We ran N12-SX on Cu2CdSiS4 (space group Pmn21) and found that its computed largest gap near EF is 2.408 eV and its computed energy separation between the highest filled and lowest empty states is 2.408 eV. In the lab, it shows a band gap of 2.45 eV (orthorhombic). When a neutral native Br interstitial in ordered Cs₀.₇₅Rb₀.₂₅Br (space group I4/mmm, no. 139) (supercell of 32 atoms) is calculated with HSE06+SOC, the computed largest gap near EF is 2.769 eV, the computed energy separation between the highest filled and lowest empty states is 1.508 eV, the total magnetization of the cell is 0.992 Bohr magnetons, the largest on-site spin moment is 0.399 Bohr magnetons and the magnitude of the largest atomic orbital magnetic moment is 0.036 Bohr magnetons. When Pb incorporated on the Sn sublattice in strontium orthostannate (space group P4₂/ncm, no. 138) (1 out of 4) is calculated with MS-B86bl, the computed largest gap near EF is 2.621 eV and the computed energy separation between the highest filled and lowest empty states is 2.621 eV. Experiment gives undoped Sr2SnO4 (Cmce) an optical gap of 4.6 eV (roughly, at an unstated temperature, by optical absorption). We ran vdW-DF3-opt2 on Ca2SnO4 (space group Pbam) and found that its computed largest gap near EF is 2.868 eV and its computed energy separation between the highest filled and lowest empty states is 2.868 eV. When it is measured, the band gap is 5.05 eV. We ran HSE06 on Rh incorporated on the Ti sublattice in rhombohedral barium titanate (space group R3m, no. 160) (1 out of 7) and found that its computed largest gap near EF is 1.589 eV, its computed energy separation between the highest filled and lowest empty states is 1.277 eV, its total magnetization of the cell is 1 Bohr magnetons and its largest on-site spin moment is 0.662 Bohr magnetons. When undoped BaTiO3 (P4mm) is measured, the band gap is 3.05 eV (approximate value). We ran N12 on I incorporated on the S sublattice in tin disulfide (space group Fd3̄m, no. 227) (1 out of 32) and found that its computed largest gap near EF is 1.267 eV and its computed energy separation between the highest filled and lowest empty states is 0.000 eV. Measurements on SnS2 (P-3m1) find a band gap of 2.28 eV (single crystal, p-type, halogen-free vapor transport, 5% excess sulfur). When Li substituting for Zn in NaZnP (space group P63/mmc) (1 in 8) is calculated with GGA-PBEsol (remark: doubtful), the computed largest gap near EF is 0.969 eV. We ran r2SCAN+D4 on Ga7PAs6 (space group Cm) and found that its computed largest gap near EF is 1.105 eV and its computed energy separation between the highest filled and lowest empty states is 1.105 eV. We ran HSEsol on Cu incorporated on the Ag sublattice (next to 3 Te) in Rb₂Ag₂SeTe (space group P6̄m2, no. 187) (1 out of 8) and found that its computed largest gap near EF is 0.699 eV and its computed energy separation between the highest filled and lowest empty states is 0.699 eV. When a neutral Se interstitial in Cd4HgS2Se3 (space group Cm) (30-atom cell) is calculated with PBEsol0, the computed largest gap near EF is 1.924 eV and the computed energy separation between the highest filled and lowest empty states is 1.924 eV. We ran HSE06 on a neutral missing Sc atom (site 1 of 2) in Sc₂GaAl₃N₆ (space group P3m1, no. 156) (supercell of 48 atoms) (remark: doubtful: the moment doesn't fit the electron count, so bands are partly filled on this k-mesh) and found that its computed largest gap near EF is 2.026 eV, its computed energy separation between the highest filled and lowest empty states is 0.000 eV, its total magnetization of the cell is 2.5 Bohr magnetons and its largest on-site spin moment is 0.268 Bohr magnetons. When a neutral missing In atom (6-fold site) in CdZnIn₄O₈ (space group R3m, no. 160) (supercell of 28 atoms) is calculated with GGA-PBEsol, the computed largest gap near EF is 0.557 eV and the computed energy separation between the highest filled and lowest empty states is 0.000 eV.